With r²SCAN, we obtain for AuCa$_2$Sb [Fm$\bar{3}$m] an atomic volume of 26.3 Å3/atom. Calculations on B$_2$O$_5$Sn [P2$_1$/c] with r²SCAN yield an atomic volume of 8.5 Å3/atom. Calculations on AgSbO3 [Pmma] with r²SCAN yield an atomic volume of 13.1 Å3/atom. When AgSbO3 (Fd-3m) is measured, the volume is 13.44 Å³/atom (298 K, diffraction). Calculations on S$_{18}$Zn$_{19}$ [P3m1] with r²SCAN yield an atomic volume of 19.9 Å3/atom.